Compound & Symmetry & Functional & Atomic volume [Å³/atom] & experiment \\
\hline
orthorhombic BiCu3S3 & P212121, No. 19 & r2SCAN+rVV10 & 18.6 & volume = 19.26 Å³/atom (diffraction) \\
HfTa2C3 & Immm & r²SCAN & 11.5 & - \\
orthorhombic ordered InSb0.75P0.25 & Pmm2, No. 25 & HSE06 & 32.5 & - \\
orthorhombic Y2GaP & Cmcm, No. 63 & r²SCAN & 23.6 & - \\
orthorhombic TaIr2 & Cmcm, No. 63 & r²SCAN & 15.3 & - \\
orthorhombic Ca2GaSi3 & Imm2, No. 44 & r²SCAN & 20.7 & - \\
rhombohedral Sr2BN2Br & R-3m, No. 166 & HSE06 & 21.8 & - \\
Sc5Se4 & I4/m & r²SCAN & 23.2 & - \\
CrNbO4 & C2/m & r²SCAN & 12.4 & - \\
Ti3Mo2 & I4/mmm & r2SCAN+rVV10 & 16.1 & - \\
chalcopyrite CuBSe2 & I-42d & r2SCANh & 16.9 & - \\
monoclinic Ca2CoTaO6 & P21/m, No. 11 & GGA-PBEsol & 11.0 & - \\